[HSE06] monoclinic HgCu2K2Br6 (C2/m): calculated band gap = 1.26 eV
[HSE06] orthorhombic C2H6ClN5 (P212121): calculated band gap = 5.06 eV
[r2SCAN] monoclinic Co4La11Ge6 (C2/m): calculated band gap = 0.00 eV
[HSE06] AuCl5 (Cmcm): calculated band gap = 1.83 eV
[r2SCAN] rhombohedral PtBi2CaO6 (R3): calculated band gap = 1.80 eV
[HSE06] monoclinic HfY2Rb2Se6 (C2/m): calculated band gap = 2.40 eV
[HSE06] Sn4SeS3 (Pmn21): calculated band gap = 0.77 eV; vs experiment: SnS0.75Se0.25 (alloy, orthorhombic, Pnma): smallest direct gap = 1.2 eV (film, UV-Vis transmission)
[HSE06] tetragonal Cu2GdLaO2Se2 (P4mm): calculated band gap = 2.43 eV
[HSE06] CsGdHgS3 (Cmcm): calculated band gap = 3.03 eV
[HSE06] monoclinic PtGeSeS2 (C2/m): calculated band gap = 1.78 eV
[HSE06] K2U2PuSe6 (C2/m): calculated band gap = 0.53 eV
[HSE06] Sr2GeO4 (P21/m): calculated band gap = 5.38 eV
[HSE06] K2CaV2O7 (P-1): calculated band gap = 5.04 eV
[HSE06] trigonal CdMgBaCl6 (P-31c): calculated band gap = 5.85 eV
[HSE06] monoclinic PaScLi2S4 (P2/m): calculated band gap = 0.00 eV
[r²SCAN+rVV10] monoclinic KFe4HC13O13 (Cc): calculated band gap = 1.76 eV
[r2SCAN] tetragonal Pd3Mg2Sc (P4/mmm): calculated band gap = 0.00 eV
[HSE06] tetragonal Zn2PCl (I-42d): calculated band gap = 2.95 eV
[HSE06] monoclinic GaCdCsBr4 (P21/m): calculated band gap = 3.64 eV
[r2SCAN] Li4HfS4 (C2/m): calculated band gap = 1.77 eV
[r2SCAN] hexagonal InMn4C2As (P-6m2): calculated band gap = 0.00 eV
[HSE06] rhombohedral UK2RbBr6 (R3): calculated band gap = 3.11 eV
[r2SCAN] SrMgGe2O6 (C2/c): calculated band gap = 4.10 eV
[HSE06] Cs3RbCd2Ge2 (Pm): calculated band gap = 0.61 eV